DFT results

Crystal	Space group	Case	Theory	Remark	Result	experiment
GdScO$_3$ (gadolinium scandium oxide)	Pnma	(100)-oriented surface, t$_{film}$ = 5.8 Å	PBE	-	electron affinity 2.79 eV	-
NbTaLi$_2$O$_6$	R3	$\mathrm{Ta_{Li}}^{0}$ (site 1 of 2), 40-atom cell, chemical potentials of the pure elements	LDA	doubtful: it includes the strain energy of another functional's geometry	defect formation energy 2.72 eV	-
LaZnPO	P4/nmm	under -2.4% of biaxial strain in the (001) plane (on the ordered crystal's own axes)	PBE	-	lattice constant a 3.948 Å; lattice constant c 9.129 Å	unstrained LaZnPO (P4/nmm): a = 4.04, c = 8.908 Å (powder)
TiGeO4	Pnc2	-	GW (G0W0@PBE)	-	computed band gap 4.19 eV	-
Al$_3$Ga$_3$Pt$_2$Pd$_2$La$_2$	P-3m1	-	PET-MAD-S 1.6 (machine-learned potential)	-	shear modulus (Hill average) 53.59 GPa; Young's modulus (Hill average) 137.0 GPa; highest zone-centre vibration of the computed cell 407.7 cm⁻¹; energy of mixing from La2Pd4Ga3Al3 and La2Pt4Ga3Al3 in the P6/mmm structure -6.540 meV/atom	-
TiSSe	P3m1	$\mathrm{Cl_{Se}}$ (site 3 of 3), on 1 of 12 sublattice sites	PBE+D3(BJ)	-	substitution energy -0.84 eV	-
trigonal Te	P3221	(0001) surface, 4.0 Å film	PBE	doubtful: it includes the strain energy of another functional's geometry	surface energy 0.50 J/m2	-
Ga$_3$In$_2$Sb$_5$	Imm2	-	PBEsol	-	elastic Debye temperature 225.5 K	-